DFT results

Within G0W0+BSE, cubic Al1 N1 (space group F4̄3m) (-3% [110] uniaxial strain, lateral dimensions fixed) is found to have a refractive index n at 589 nm with electron-hole interaction of 2.184. Measurements on unstrained Al1 N1 (wurtzite, P63mc) find a refractive index of 2.15 (300 K, infrared).
Within HSE06+BSE, orthorhombic Mg1 O4 Sr3 (space group Cmmm) is found to have a refractive index n at 589 nm with electron-hole interaction of 2.067.
cubic Ge1 Mg6 O8 (space group Fm3̄m) (-4.5% (001) biaxial strain) was studied in HSE06+BSE, where its refractive index n at 589 nm with electron-hole interaction equals 1.806.
rhombohedral Cd1 Mg1 O6 Te1 Zn1 (space group R3) was studied in HSE06+BSE, where its refractive index n at 589 nm with electron-hole interaction equals 2.014.
Within HSE06+BSE, ZnSiN2 (space group I-42d) is found to have a refractive index n at 589 nm with electron-hole interaction of 2.265. When ZnSiN2 (Pna21) is measured, the refractive index is 2.18 (film, at 676.4 nm, in the basal plane, TM guided mode, assumed to be n_y).
Within HSE06+BSE, γ-Mg₂GeO₄ (+2% (001) biaxial strain) is found to have a refractive index n at 589 nm with electron-hole interaction of 1.855. Experiment gives unstrained Mg2GeO4 (Fd-3m) a refractive index of 1.769 (powder, at 589 nm, grain immersion in white light).
Within HSE06+BSE, tetragonal Hf1 O2 (space group P4₂/nmc) is found to have a refractive index n at 589 nm with electron-hole interaction of 2.300. Experimentally, Hf1 O2 (phase not stated) has a refractive index of 2.122 (at 589 nm).
trigonal At3 Cs1 Rb2 (space group P3̄m1) (-0.5% (0001) biaxial strain) was studied in HSE06+BSE, where its refractive index n at 589 nm with electron-hole interaction equals 2.055.
Within HSE06+BSE, trigonal Ba1 O6 P2 (space group P3̄1m) is found to have a refractive index n at 589 nm with electron-hole interaction of 1.846. When Ba1 O6 P2 (amorphous) is measured, the refractive index is 1.5899 (at 546.1 nm).
Sc2InAlN4 (space group R-3m) (+1.5% biaxial strain in the (0001) plane) was studied in HSE06+BSE, where its refractive index n at 589 nm with electron-hole interaction equals 2.859.
zinc-blende GaN (space group F4̄3m) ([110]–[001] shear strain: +2.4%) was studied in HSE06+BSE, where its refractive index n at 589 nm with electron-hole interaction equals 2.554. In the lab, unstrained GaN (zincblende, F-43m) shows a refractive index of 2.34 (low-frequency value).
rhombohedral Ge1 O6 Sc2 Zn1 (space group R3̄) was studied in HSE06+BSE, where its refractive index n at 589 nm with electron-hole interaction equals 2.135.